| crystal | space group | system | functional | remark | result | experiment |
|---|---|---|---|---|---|---|
| sodium platinum hydride (Na2PtH4) | I4/mmm, no. 139 | +3% biaxial strain in the (100) plane, other dimensions held | GLLB-SC | - | calculated minimum direct energy gap 5.403 eV | - |
| ScV2N2Br | P-6m2, no. 187 | - | PW91 | - | N(E) within ~0.2 eV of EF 0.756 states/eV per atom; VRH shear modulus G 58.87 GPa; Young's modulus (Voigt–Reuss–Hill average) 155.8 GPa; stiffness matrix element C11 265.1 GPa; stiffness matrix element C12 56.25 GPa; stiffness matrix element C13 82.98 GPa | - |
| GeBiSbTe4 | - | sheet | DFT-LDA | - | CBM effective mass 0.09 m_e | - |
| intermetallic Ni3Cu2Al5 | P4/mmm, no. 123 | -1.5% uniaxial strain along [110] | DFT (PBE) | doubtful: the k-mesh, or the interpolation on it, may be too coarse | N(E) within ~0.2 eV of EF 0.275 states/eV per atom | - |
| intermetallic MnCoNi6 | P4/mmm, no. 123 | - | DFT (PBE) | - | E_form 0.0 eV per atom | - |
| barium tungsten selenide (Ba3WSe6) | Fm-3m, no. 225 | - | DFT (PBEsol) | doubtful | N(E) within ~0.2 eV of EF 0.453 states/eV per atom | - |
| ferroelectric orthorhombic ZrO2 | - | - | DFT (PBEsol) | - | average volume per atom 11 Å3/atom | volume 11.28 Å³/atom (diffraction) |
| titanium tantalum aluminum carbide (TiTa8AlC6) | P-6m2, no. 187 | - | DFT (PBEsol) | - | N(E) within ~0.4 eV of EF 0.452 states/eV per atom; spin polarization near the Fermi level 2.91 %; maximum local spin moment 0.241 Bohr magnetons | - |